Computed values

Calculations on tetragonal GeO2 with r²SCAN (remark: without LO-TO splitting) yield a highest zone-center phonon frequency of 853 cm-1. Experimentally, it has a highest zone-centre phonon of 873 cm⁻¹ (rutile-type, 300 K, micro-Raman spectroscopy).
With MACE-MPA-0 (machine-learned potential), we obtain for ordered In0.5Al0.5P (No. 115) (uniaxially strained by -3% along [001], zero transverse strain) (remark: without LO-TO splitting) a highest zone-center phonon frequency of 415 cm-1.
Calculations on ordered Cd0.5Zn0.5S0.5Se0.5 (No. 156) (under uniaxial strain of +3.6% in the [0001] direction) with LDA (remark: without LO-TO splitting) yield a highest zone-center phonon frequency of 269 cm-1.
Calculations on WMoN2 (P3m1) with PBE (remark: without LO-TO splitting) yield a highest zone-center phonon frequency of 717 cm-1.
With r2SCAN+rVV10, we obtain for HfSe2 (P63/mmc) (remark: without LO-TO splitting) a highest zone-center phonon frequency of 236 cm-1.
Calculations on omega-Nb with PET-OMat-S (machine-learned potential) (remark: without LO-TO splitting) yield a highest zone-center phonon frequency of 187 cm-1.
Calculations on WAg (No. 221) (under 4 GPa pressure) with EAM (force field) (remark: without LO-TO splitting) yield a highest zone-center phonon frequency of 198 cm-1.
With PET-OMat-S (machine-learned potential), we obtain for ordered NiZnSb0.5As0.5 (No. 99) (uniaxially strained by -1.5% along [001], zero transverse strain) (remark: without LO-TO splitting) a highest zone-center phonon frequency of 232 cm-1.
Calculations on CoMgAl4O8 (F-43m) with rigid-ion Morse (force field) (remark: without LO-TO splitting) yield a highest zone-center phonon frequency of 940 cm-1.
With MACE-MPA-0 (machine-learned potential), we obtain for B2AsPO8 (I-4) (remark: without LO-TO splitting) a highest zone-center phonon frequency of 1107 cm-1.
Calculations on Ga3PAs2 (Imm2) with r²SCAN (remark: without LO-TO splitting) yield a highest zone-center phonon frequency of 359 cm-1.
Calculations on CuVAsO6 (No. 9) with SevenNet-l3i5 (machine-learned potential) (remark: without LO-TO splitting) yield a highest zone-center phonon frequency of 892 cm-1.
Calculations on RuCo4Si10 (R-3m) with PET-OMat-S (machine-learned potential) (remark: without LO-TO splitting) yield a highest zone-center phonon frequency of 367 cm-1.
With PBEsol, we obtain for rutile SnO2 (uniaxially strained by -3% along [001], zero transverse strain) (remark: without LO-TO splitting) a highest zone-center phonon frequency of 768 cm-1. In the lab, unstrained SnO2 (rutile, P42/mnm) shows a highest zone-centre phonon of 776 cm⁻¹ (single crystal, B2g, Raman).
With Stillinger-Weber (force field), we obtain for Cd6S5Se (P3m1) (remark: without LO-TO splitting) a highest zone-center phonon frequency of 379 cm-1.
With SevenNet-0 (machine-learned potential), we obtain for LiCuCl2 (No. 166) (remark: without LO-TO splitting) a highest zone-center phonon frequency of 283 cm-1.
Calculations on Tl3Br2I (No. 187) (uniaxially strained by +1% along [0001], zero transverse strain) with PBEsol (remark: without LO-TO splitting) yield a highest zone-center phonon frequency of 109 cm-1.
Calculations on GaNbC2 (No. 186) (+3% (11-20) biaxial strain) with MACE-MPA-0 (machine-learned potential) (remark: doubtful: it relaxed to a cell whose proportions differ from the given one's by over 8%; without LO-TO splitting) yield a highest zone-center phonon frequency of 515 cm-1.
Calculations on TiNb3WC5 (R3m) with PET-MAD-S 1.6 (machine-learned potential) (remark: without LO-TO splitting) yield a highest zone-center phonon frequency of 627 cm-1.
With rigid-ion Morse (force field), we obtain for ZrGeO4 (No. 51) (remark: without LO-TO splitting) a highest zone-center phonon frequency of 1028 cm-1. When ZrGeO4 (I41/a) is measured, the highest zone-centre phonon is 802 cm⁻¹ (powder, Raman spectroscopy).
Calculations on B1 HfN with r²SCAN (remark: without LO-TO splitting) yield a highest zone-center phonon frequency of 500 cm-1.
With PBEsol, we obtain for BaCaAl8 (Cmmm) (remark: without LO-TO splitting) a highest zone-center phonon frequency of 386 cm-1.
With PBEsol, we obtain for cubic Ag2O (-0.8% (001) biaxial strain) (remark: without LO-TO splitting) a highest zone-center phonon frequency of 572 cm-1. As measured, unstrained Ag2O (Pn-3m) has a highest zone-centre phonon of 540 cm⁻¹ (powder, 300 K, far-infrared absorption).
Calculations on WO3 (Pm-3m) with PBEsol (remark: without LO-TO splitting) yield a highest zone-center phonon frequency of 574 cm-1.
Calculations on vacancy-ordered double perovskite Rb2TeCl6 (No. 225) (-3.6% (001) biaxial strain) with PBE (remark: without LO-TO splitting) yield a highest zone-center phonon frequency of 281 cm-1. Measurements on unstrained Rb2TeCl6 (Fm-3m) find a highest zone-centre phonon of 300 cm⁻¹ (powder, Raman).
With EAM (force field), we obtain for γ-CuTi-type TiAg (remark: without LO-TO splitting) a highest zone-center phonon frequency of 258 cm-1.
With GFN1-xTB (tight binding), we obtain for NbSe2 (No. 166) (remark: without LO-TO splitting) a highest zone-center phonon frequency of 283 cm-1.
With SevenNet-l3i5 (machine-learned potential), we obtain for Mg2CdPAs (P3m1) (+2.4% biaxial strain in the (0001) plane) (remark: without LO-TO splitting) a highest zone-center phonon frequency of 258 cm-1.
Calculations on HfZr3TiN5 (Cm) with PET-MAD-S 1.6 (machine-learned potential) (remark: without LO-TO splitting) yield a highest zone-center phonon frequency of 535 cm-1.
Calculations on δ′-NbN (P63/mmc) with PBE (remark: without LO-TO splitting) yield a highest zone-center phonon frequency of 635 cm-1.
With MACE-MPA-0 (machine-learned potential), we obtain for TiW (Cmmm) (-3% biaxial strain in the (001) plane) (remark: without LO-TO splitting) a highest zone-center phonon frequency of 249 cm-1.
Calculations on litharge (PbO) (-1.5% (001) biaxial strain, out-of-plane dimension fixed) with PBE+D3(BJ) (remark: without LO-TO splitting) yield a highest zone-center phonon frequency of 420 cm-1.